## NaCl-type InP
LDA results
ΔHf: 0.0 eV/atom
experiment: InP (F-43m): formation enthalpy -88.7 kJ/mol (298 K)

## CdMg₃S₄ (Cmmm)
PBEsol+D3(BJ) results
mean atomic volume: 18 Å³/atom

## Fe₅W₃ (P4/mmm), under 3 GPa pressure
GGA-PBEsol results
mean atomic volume: 12 Å³/atom

## IrTa₂ (I4/mmm), lattice fixed to that of Zr₂Ir
AM05 results
density of electronic states g(E) within roughly 0.2 eV on either side of the Fermi level: 1.051 states/eV per atom
average Fermi velocity: 4.118 10⁵ m/s

## zircon-type LuO₄P, [001] axis strained uniaxially by -1.5%
optB88-vdW results
theoretical bandgap: 6.2 eV
experiment: unstrained LuO4P (I41/amd): band gap 8.27 eV (approximate value)

## RbK2H3 (Immm)
GGA-PBEsol results
bulk modulus B0: 12 GPa

## GeSn₃ (C2/m)
HISS results
theoretical bandgap: 0.0 eV

## orthorhombic CKN (Pmmn), +6.75% shear, axes [001] and [100]
GGA-PBEsol results
E_strain: 2.160 meV atom⁻¹
σ_shear: 0.494 GPa

## AgAuIn₄ (P2/m), lattice fixed to that of AuAgSn₄
GGA-PBEsol results
softest optical mode frequency at q = 0 (negative if unstable): 48.29 cm^-1

## Pt₅S₃Se₅Te₂ (P3m1), under 4 GPa pressure
rVV10 results
density of electronic states g(E) within roughly 0.4 eV on either side of the Fermi level: 0.312 states/eV per atom

## Cu6MgAl (P-6m2), on the lattice of Cu6ZnAl
rMS-RPBEl results
density of electronic states g(E) within roughly 0.2 eV on either side of the Fermi level: 0.316 states/eV per atom

## MgO₆P₂ (P3̄1m)
SevenNet-0 (machine-learned potential) results
remark: without LO-TO splitting
highest phonon wavenumber at q = 0 (without LO–TO splitting): 891 cm^-1

## LaAgCdSb2 (P3m1)
PET-OMat-S (machine-learned potential) results
ΔHf: -0.5 eV/atom

## Ag₂C (Fm3̄m)
r²SCAN results
mean atomic volume: 15 Å³/atom

## As₂Cd (I4₁22), -4.5% isotropic strain within the (110) plane
HSE06 results
remark: without LO-TO splitting
highest phonon wavenumber at q = 0 (without LO–TO splitting): 276 cm^-1

## ZnIn2SiO6 (R3)
HISS results
theoretical bandgap: 4.7 eV

## AlInZr₂ (P4/mmm), -1% isotropic strain within the (100) plane
HSE06 results
density of electronic states g(E) within roughly 0.2 eV on either side of the Fermi level: 0.507 states/eV per atom
average Fermi velocity: 5.122 10⁵ m/s
E_strain: 2.932 meV atom⁻¹
direction-averaged in-plane stress σip (positive for tension): -1.994 GPa

## MoNW (P2/m)
rVV10 results
remark: doubtful: it includes the strain energy of another functional's geometry
ΔHf: -0.2 eV/atom

## NiPtW (P4/nmm)
GGA-PBEsol results
magnetic moment: 0.2 Bohr magnetons per atom

## AgI (P-3m1)
vdW-DF3-opt1 results
softest optical mode frequency at q = 0 (negative if unstable): 38.08 cm^-1

## Ca₂PoTe (P4/mmm)
LDA results
mean atomic volume: 31 Å³/atom

## chalcopyrite As₂SnZn (I4̄2d), -1% isotropic strain within the (001) plane
evGW@r2SCAN results
theoretical bandgap: 0.7 eV
experiment: unstrained As2SnZn (I-42d): band gap 0.7 eV (polycrystal, thermal gap from Arrhenius slope of high-temperature conductivity)

## Al₃Au₂CuHfTi₂ (Amm2)
GGA-PBEsol results
mean atomic volume: 16 Å³/atom

## Na4BaP2 (R-3m)
HSE06 results
ΔHf: -0.6 eV/atom